First-principles data

ordered AlSe0.5S0.5, P-for-Se substitution (P_Se) in a sheet, 1 of 9 replaced by PBE+D3(BJ) => maximum spin magnetic moment on a single atom 0.184 μB
Sr2TiSnO6 in No. 87, (1 0 0) slab, 11.2-Å-thick slab by PBEsol => valence band maximum below the vacuum level 6.3 eV
ordered Mg0.5Cd0.5ZnSnO4 in No. 12 by LDA (remark: doubtful) => mh* (harmonic average over directions) 1.430 mₑ
stishovite (silicon(IV) oxide), Al-for-Si substitution (Al_Si), 1 of 8 replaced by r2SCAN+D3(BJ)-ATM => computed largest Eg near the Fermi energy 6.615 eV, computed energy of the lowest unoccupied state relative to the highest occupied state 0.000 eV; vs experiment: undoped SiO2 (P42/mnm): optical gap = 8.75 eV (single crystal, 290 K, optical absorption threshold)
InGa2N3 in No. 8, (0 1 0) slab, 5.0-Å-thick slab by MACE-MPA-0+D3(BJ) (machine-learned potential) => surface energy σ 1.8 J/m^2
LuF3 (lutetium(III) fluoride) in No. 164, (10-10) slab, 6.7-Å-thick slab by revPBE => valence band maximum below the vacuum level 8.6 eV
VNbSe4 in No. 65, (1 0 0) slab, 13.0-Å-thick slab by PBEsol (remark: doubtful) => magnetic moment per atom 0.1 Bohr magnetons per atom
Sr2PdO3, (001) slab, around 13 Å in thickness by optB88-vdW => valence band maximum below the vacuum level 2.7 eV
Zr2CrB2 in No. 127, Hf-for-Zr substitution (Hf_Zr), 1 of 12 replaced by PBE (remark: not the ground state) => energy of substitution -0.1 eV
InAlO3 in P63/mmc, neutral F interstitial, 30-atom cell by PBE => net μ_spin per cell 1 μB, maximum spin magnetic moment on a single atom 0.175 μB
CaBrCl (calcium bromide chloride) in No. 10, (1 1 0) slab, 3.5-Å-thick slab by PBEsol => computed smallest direct gap 4.171 eV
CoNi2Si6 in No. 71, (1 0 0) slab, 5.7-Å-thick slab by PET-OMat-S (machine-learned potential) => surface energy σ 1.4 J/m^2
LuCoTeSe in No. 156, (11-20) slab, 5.6-Å-thick slab by LDA => computed band-gap energy 0.0 eV
PtAg in No. 187, (11-20) slab, 5.6-Å-thick slab by PBEsol+SOC => density of states N(E) averaged over approximately EF ± 0.2 eV 0.634 states/eV per atom
ε-indium(II) selenide, Bi-for-Se substitution (Bi_Se) (site 1 of 2), dopant: Bi, 6.25% by revPBE+D3(BJ) (remark: doubtful) => net μ_spin per cell 0.001 μB, maximum spin magnetic moment on a single atom 0.000 μB
CaMg4Y in No. 216, Mn-for-Mg substitution (Mn_Mg), 1 of 16 replaced by r2SCAN (remark: doubtful) => net μ_spin per cell 4.457 μB
CoNi3Si8 in No. 123, Mn-for-Ni substitution (Mn_Ni) (site 2 of 2), 1 of 12 replaced by LDA => density of states N(E) averaged over approximately EF ± 0.4 eV 0.185 states/eV per atom
Hf4CN3 in No. 221 by LDA => Debye characteristic temperature from elastic data 544.5 K
ordered Mg0.5Zn0.5O in No. 166, (11-20) slab, 7.5-Å-thick slab by HSE06@PBE => conduction band minimum below the vacuum level 3.4 eV
ordered GaTe0.5Se0.5, ultrathin sheet by PET-OMAD-S (machine-learned potential) => mean 2D Young's modulus 59.53 N/m
Se (elemental selenium) in No. 152, neutral vacancy (Va_Se), 27-atom supercell, elemental reference states by LDA => formation energy 1.2 eV
theta-aluminum(III) oxide, (1 1 0) slab, 8.6-Å-thick slab by PBE => average nearest-neighbor distance 1.779 Å, slab thickness d between the centres of the outermost atoms 7.907 Å, shortest interatomic distance d_min 1.738 Å
Ni2AuSn in No. 225, (1 1 0) slab, 6.6-Å-thick slab by PBE => workfunction 4.8 eV
Si2CGe in No. 160, (11-20) slab, 6.9-Å-thick slab by PBE => surface energy σ 0.5 J/m^2